DFT results

Crystal; Space group; Functional; Remark; Cell volume per atom [A^3/atom]; experiment
SiSbSe3; R-3; HSE06+D3; -; 26.7; -
SrTiO3; R3m; rigid-ion Morse (force field); doubtful; 12.1; SrTiO3 (Pm-3m): volume = 11.85 Å³/atom (diffraction)
LuCuCoAs2; F222; r2SCAN meta-GGA; -; 15.8; -
AuCu2SiS4; I-42m; MACE-MPA-0 (machine-learned potential); -; 19.0; -
K2RuOsO2Cl8; P-1; r²SCAN+D3(BJ); -; 22.1; -
TiAgCuAl; P4mm; r2SCAN meta-GGA; -; 15.0; -
Hf2TiCu3Ga3; Amm2; DFT (PBEsol); -; 15.1; -
Hf6GaP2; P-62m; DFT (PBEsol); -; 18.0; -
NaSrPb3B3N6; R-3m; r2SCAN meta-GGA; -; 15.5; -
MgZn4Se4Te; Cm; r²SCAN+D3(BJ); -; 24.1; -
MgLa2SiO6; I4/m; r2SCAN meta-GGA; -; 11.0; -
HfTaNbWSi2; Cm; SCAN+rVV10; -; 15.9; -
MgZn2O3; P-3m1; MACE-MPA-0 (machine-learned potential); -; 10.0; -
Zr3MoZn2; Cmmm; r²SCAN+SOC; -; 18.5; -
Pt7Ag2; P-31m; r2SCAN meta-GGA; -; 15.6; -
Nb2W4PtAl; Pm; DFT (PBEsol); -; 15.8; -